Calculated properties

radium platinum chloride (RaPtCl6) (space group R-3m), (0001) biaxial strain, ε_∥ = +1.5%, ε_⊥ = 0 | r²SCAN | median optical transition energy 6.246 eV | strain energy E_s 1.002 meV per atom | avg. in-plane stress (+ = tension) 0.606 GPa
BGe2Mn6 (space group P-62m) | r²SCAN | magnetic moment per atom 2.09 μ_B/atom
Hf-Cu-Pb compound HfCuPb (space group Pnma), under biaxial strain of -1% in the (100) plane | GGA-PBEsol | volume 18.8 Å³/atom
LuCoGaO4 (space group Cm), at 12 GPa | Hartree-Fock | magnetic moment per atom 0.00 μ_B/atom
BeHg5S4Te2 (space group P3m1) | PET-MAD-S 1.6 (machine-learned potential) | min. optical phonon freq. at Γ (imag. as negative) 15.83 cm-1
hafnium zirconium tin sulfide (HfZrSn2S8) (space group P2/m) | PBEsol0 | computed band gap 1.64 eV
Ge5Nb2SiW (space group C2) | MVS | density of states N(E) averaged over approximately E_F ± 0.2 eV 0.262 states/eV per atom
D022 NbPd3, pressurized to 4 GPa | r²SCAN | volume 15.0 Å³/atom; vs measured: NbPd3 (I4/mmm) at ambient pressure: volume 14.90 Å³/atom (diffraction)
γ-O5Ti3, under +1.5% shear between [010] and [100] | GGA-PBEsol (remark: doubtful: the average over energy may be far from the value at the Fermi level itself, and can even change the other way) | density of states N(E) averaged over approximately E_F ± 0.4 eV 0.705 states/eV per atom
CuAu5In2 (space group Pmm2) | r²SCAN (remark: doubtful: the k-mesh, or the interpolation on it, may be too coarse) | density of states N(E) averaged over approximately E_F ± 0.2 eV 0.310 states/eV per atom
Cd6S5Se (space group R3m) | TASK | computed band gap 2.24 eV
Gd3Ga5O12 (space group Ia-3d) | HSE | computed band gap 5.07 eV; vs measured: band gap 5.7 eV (garnet, 298 K)
tantalum boride (Ta3B2) (space group P4/mbm) | AM05 (remark: doubtful: it includes the strain energy of another functional's geometry) | ΔH_f -0.77 eV atom⁻¹
α-AlH3, pressurized to 5 GPa | GGA-PBEsol | static dielectric constant 13.0
titanium indium nitride (Ti3InN) (space group Pm-3m), under biaxial strain of +2% in the (001) plane | PET-OMat-S (machine-learned potential) | volume 15.1 Å³/atom
thallium ytterbium sulfide (TlYbS2) (space group P6_3/mmc) | HSE | single-crystal elastic constant C33 94.36 GPa | single-crystal elastic constant C44 23.13 GPa | Poisson's ratio from the Hill-averaged bulk and shear moduli 0.266 | polycrystalline P-wave velocity 3.466 km/s | aggregate shear-wave velocity V_S 1.957 km/s | elastic-constant Debye temperature T_D 221.2 K